Formula  Symmetry  Functional  Volume [Å³ per atom]  experiment
A15 V3Sn  No. 223  HSE06+D3  15.4  volume 14.99 Å³/atom (diffraction)
perovskite europium manganite  -  optB88-vdW  11.2  volume 11.67 Å³/atom (diffraction)
fcc calcium metal  -  OFR2  41.6  volume 43.93 Å³/atom (298 K, diffraction)
Cs2AgVS4  Fddd  revPBE+D3  30.6  volume 30.87 Å³/atom (diffraction)